{"formula": "MgScAlTe4", "sg": "I-4", "xc": "GGA-PBEsol", "remark": "without LO-TO splitting", "top optical phonon [cm-1]": 319}
{"formula": "PtMoNb₂", "sg": "P4/mmm, no. 123", "xc": "GGA-PBEsol", "remark": "without LO-TO splitting", "top optical phonon [cm-1]": 239}
{"formula": "Al4NP2Sb", "sg": "Pm", "xc": "PET-MAD-S 1.6 (machine-learned potential)", "remark": "without LO-TO splitting", "top optical phonon [cm-1]": 588}
{"formula": "ZrSnO₃", "sg": "Amm2, no. 38", "xc": "SevenNet-l3i5 (machine-learned potential)", "remark": "without LO-TO splitting", "top optical phonon [cm-1]": 529}
{"formula": "Ag₂Au₅Ni", "sg": "I4/mmm, no. 139", "xc": "r2SCAN+rVV10", "remark": "without LO-TO splitting", "top optical phonon [cm-1]": 169}
{"formula": "ordered In₀.₅Sc₀.₅BN₂", "sg": "P3m1, no. 156", "xc": "LDA", "remark": "without LO-TO splitting", "top optical phonon [cm-1]": 1191}
{"formula": "CdCaC₂O₆", "sg": "R3̄, no. 148", "case": "on the lattice of CaMgC2O6", "xc": "r²SCAN", "remark": "without LO-TO splitting", "top optical phonon [cm-1]": 1492}
{"formula": "NiFe₂Si", "sg": "P4/mmm, no. 123", "xc": "GGA-PBEsol", "remark": "without LO-TO splitting", "top optical phonon [cm-1]": 363}
{"formula": "InAl2Sb3", "sg": "Imm2", "xc": "MACE-MPA-0 (machine-learned potential)", "remark": "without LO-TO splitting", "top optical phonon [cm-1]": 286}
{"formula": "AlIn₅As₃Sb₃", "sg": "Amm2, no. 38", "xc": "GGA-PBEsol", "remark": "without LO-TO splitting", "top optical phonon [cm-1]": 200}
{"formula": "Ni₄Ti₃Ge₂Si₂", "sg": "Immm, no. 71", "xc": "SevenNet-0 (machine-learned potential)", "remark": "without LO-TO splitting", "top optical phonon [cm-1]": 402}
{"formula": "SnCuCoSc", "sg": "F4̄3m, no. 216", "xc": "GGA-PBEsol", "remark": "without LO-TO splitting", "top optical phonon [cm-1]": 249}
{"formula": "OsS₂I₁₂", "sg": "C2/m, no. 12", "xc": "rVV10", "remark": "without LO-TO splitting", "top optical phonon [cm-1]": 285}
{"formula": "diphosphorus triselenide", "sg": "P3̄m1, no. 164", "xc": "PBEsol+D3(BJ)", "remark": "without LO-TO splitting", "top optical phonon [cm-1]": 388}
{"formula": "ordered In₀.₇₅Ga₀.₂₅PO₄", "sg": "C2, no. 5", "xc": "PET-OMat-S (machine-learned potential)", "remark": "without LO-TO splitting", "top optical phonon [cm-1]": 889}
{"formula": "Ni₅Li", "sg": "P6̄2m, no. 189", "xc": "MACE-MPA-0 (machine-learned potential)", "remark": "without LO-TO splitting", "top optical phonon [cm-1]": 439}
{"formula": "AgSr₂LiO₄", "sg": "P4/mmm, no. 123", "xc": "GGA-PBEsol", "remark": "without LO-TO splitting", "top optical phonon [cm-1]": 584}
{"formula": "CsScS2", "sg": "P63/mmc", "xc": "GGA-PBEsol", "remark": "without LO-TO splitting", "top optical phonon [cm-1]": 356}
{"formula": "La₂OS₂", "sg": "P4/nmm, no. 129", "xc": "MACE-MPA-0+D3(BJ) (machine-learned potential)", "remark": "without LO-TO splitting", "top optical phonon [cm-1]": 497}
{"formula": "ε-FeSi", "sg": "P213", "case": "at 4 GPa", "xc": "GGA-PBEsol", "remark": "without LO-TO splitting", "top optical phonon [cm-1]": 493, "measured": "FeSi (cubic B20, P213) at ambient pressure: highest zone-centre phonon 454 cm⁻¹ (single crystal, 4 K, far-infrared reflectivity)"}
{"formula": "Ru₂TaP₂", "sg": "P3̄m1, no. 164", "xc": "GGA-PBEsol", "remark": "without LO-TO splitting", "top optical phonon [cm-1]": 437}
{"formula": "MoCrC₂", "sg": "P6̄m2, no. 187", "xc": "HSEsol", "remark": "without LO-TO splitting", "top optical phonon [cm-1]": 758}
{"formula": "CrMo₈", "sg": "I4/mmm, no. 139", "xc": "MACE-MPA-0 (machine-learned potential)", "remark": "without LO-TO splitting", "top optical phonon [cm-1]": 255}
{"formula": "NiCo₉Ta₂", "sg": "P4/mmm, no. 123", "xc": "EAM (force field)", "remark": "without LO-TO splitting", "top optical phonon [cm-1]": 298}